rocksalt CaSe [Fm-3m], pressure: 6 GPa; PBE+D3(BJ) (remark: without LO-TO splitting); highest-frequency Γ mode without LO–TO splitting 224 cm-1 [measured: CaSe (Fm-3m) at ambient pressure: highest zone-centre phonon = 168 cm⁻¹ (single crystal, infrared reflection)]
alpha-LiAlO2; GGA-PBEsol (remark: without LO-TO splitting); highest-frequency Γ mode without LO–TO splitting 714 cm-1
CdZnS2 [P-4m2], -1.2% biaxial strain in the (001) plane; Stillinger-Weber (force field) (remark: without LO-TO splitting); highest-frequency Γ mode without LO–TO splitting 456 cm-1
Mo3Al [Pm-3m]; PET-OMat-S (machine-learned potential) (remark: without LO-TO splitting); highest-frequency Γ mode without LO–TO splitting 328 cm-1
GaAlSb2 [P-4m2], pressure: 6 GPa; GGA-PBEsol (remark: without LO-TO splitting); highest-frequency Γ mode without LO–TO splitting 359 cm-1
CaYGeH [P-6m2]; PET-OMAD-S (machine-learned potential) (remark: without LO-TO splitting); highest-frequency Γ mode without LO–TO splitting 1209 cm-1
NaNCO [R3m], +0.5% biaxial strain in the (0001) plane; GGA-PBEsol (remark: without LO-TO splitting); highest-frequency Γ mode without LO–TO splitting 2265 cm-1
LiRhAl2 [Fm-3m]; LDA (remark: without LO-TO splitting); highest-frequency Γ mode without LO–TO splitting 456 cm-1
zincblende InP [F-43m], -2% strain applied along the [111] axis; LDA (remark: without LO-TO splitting); highest-frequency Γ mode without LO–TO splitting 316 cm-1 [measured: unstrained InP (zinc blende, F-43m): highest zone-centre phonon = 302 cm⁻¹ (confocal micro-Raman)]
B1 BaSe, pressure: 1.5 GPa; PET-OMAD-S (machine-learned potential) (remark: without LO-TO splitting); highest-frequency Γ mode without LO–TO splitting 115 cm-1 [measured: BaSe (Fm-3m) at ambient pressure: highest zone-centre phonon = 100 cm⁻¹ (infrared reflection TO mode)]
ZrTiN2 [P-6m2]; GGA-PBEsol (remark: without LO-TO splitting); highest-frequency Γ mode without LO–TO splitting 680 cm-1
TaW2N3 [P-6m2]; GGA-PBEsol (remark: without LO-TO splitting); highest-frequency Γ mode without LO–TO splitting 513 cm-1
TaWMoAl [F-43m]; SevenNet-l3i5 (machine-learned potential) (remark: without LO-TO splitting); highest-frequency Γ mode without LO–TO splitting 285 cm-1
VTaN2 [Imm2]; GGA-PBEsol (remark: without LO-TO splitting); highest-frequency Γ mode without LO–TO splitting 675 cm-1
Sn3Se2Te [P-3m1]; LDA (remark: without LO-TO splitting); highest-frequency Γ mode without LO–TO splitting 155 cm-1
SrMoSe4 [I4_1/a]; PET-OMAD-S (machine-learned potential) (remark: without LO-TO splitting); highest-frequency Γ mode without LO–TO splitting 353 cm-1